DFT results

Fe2CoNi [#25] | PBEsol | magnetic moment per atom 1.7 μB/atom
Ga4PAs3 [I-42m], -4.5% biaxial strain in the (001) plane | GFN1-xTB (tight binding) | V/N 22 Å3/atom
Pb2MgSe2Te [P-3m1], +2.4% uniaxial strain along [0001] | PBEsol | V/N 27 Å3/atom
Mn2P [P-62m] | WC | average DOS within approximately ±0.2 eV of the Fermi level 0.884 states/eV per atom | spin polarization around the Fermi energy 30.16 % | maximum local spin moment 2.443 Bohr magnetons; vs experiment: ordered moment = 1.68 μB (hexagonal, for Mn, 4.2 K, Mn II site)
Zn2HgSeTe2 [#119] | revPBE+D3(BJ) | V/N 28 Å3/atom
FeMnPtNi [#47], +2% equibiaxial strain in (001) | MACE-MPA-0 (machine-learned potential) | ΔE vs. the undeformed cell 5.430 meV atom⁻¹ | mean biaxial stress (tension positive) 3.293 GPa
MgSeO4 [#63], at the lattice parameters of MgSO4 | mBJ | hole effective mass m_h* harmonically averaged over directions 2.012 m₀
cubic BaSnO3 [Pm-3m], -0.5% uniaxial strain along [001] | PBE0@PBE | computed bandgap 2.7 eV; vs experiment: unstrained BaSnO3 (perovskite, Pm-3m): band gap = 3.0 eV (approximate)
SbSBr [#62], biaxially strained by +2.4% in the (100) plane, cell otherwise fixed | PBE+D3(BJ) | hole effective mass m_h* harmonically averaged over directions 0.796 m₀ | ΔE vs. the undeformed cell 5.084 meV atom⁻¹ | mean biaxial stress (tension positive) 1.264 GPa
Co4HfNbSi4 [#65] | PBE | first-shell Hf bond distance (max.) 3.050 Å
ScInGaN3 [#15] | PET-OMat-S (machine-learned potential) | bulk modulus 175 GPa
Cd3ZnTe2Se2 [#38], -2.4% axial strain in the [001] direction | HSE06@PBE | computed bandgap 1.2 eV
In5GaN6 [#8], -0.8% axial strain in the [001] direction | LDA | cell length a 12.67 Å | lattice constant b 3.441 Å | cell parameter along the c axis 8.108 Å | crystal density 7.072 g/cm^3 | average nearest-neighbor distance 2.061 Å | shortest N nearest-neighbour distance 1.952 Å
Y2ScInN4 [#160] | SevenNet-l3i5 (machine-learned potential) | bulk modulus 175 GPa
CuAl4 [#12], at 10 GPa | PBE | V/N 14 Å3/atom
Ni3TeO6 [R3] | HSE06 (remark: not the ground state) | computed bandgap 2.4 eV; vs experiment: optical gap = 2.6 eV (roughly, the onset of strong interband transitions, at 4.2 and 300 K, from optical transmittance, on a single crystal)
BiSb7Te12 [R3m], -1% biaxial strain in the (0001) plane | PET-OMAD-S+D3(BJ) (machine-learned potential) | ΔE vs. the undeformed cell 0.859 meV atom⁻¹ | mean biaxial stress (tension positive) -0.475 GPa
AlBN2 [#156] | PBE+D3 | V/N 8 Å3/atom
Cs2Zn3N2Se [#191] | PBE+D3(BJ) | hole effective mass m_h* harmonically averaged over directions 0.550 m₀
wurtzite BAs [#186] | revTPSS | ΔH_f 0.0 eV atom⁻¹
InSc2BN4 [#8], +1.5% equibiaxial strain in (010) | PBEsol | ΔE vs. the undeformed cell 3.985 meV atom⁻¹ | mean biaxial stress (tension positive) 3.530 GPa
Sc2InN3 [#139] | PBEsol | lowest zone-center optical phonon frequency (negative if imaginary) 133.7 cm⁻¹
SnGe3Se4 [#6], +3% equibiaxial strain in (001) | rev-vdW-DF2 | V/N 26 Å3/atom
InGaP2 [#156], applied [1-100]–[11-20] shear of +1.8% | PBE0@PBE | computed bandgap 2.1 eV; vs experiment: InGaP2 (phase not stated): band gap = 1.83 eV (p-type layer in tandem cell)